C2H6AlCl3Se (Pbcm): calculated and measured properties

Volume
- calculated, r2SCAN+rVV10: 15.21 Å³/atom
- measured: 15.76 Å³/atom (100 K, diffraction)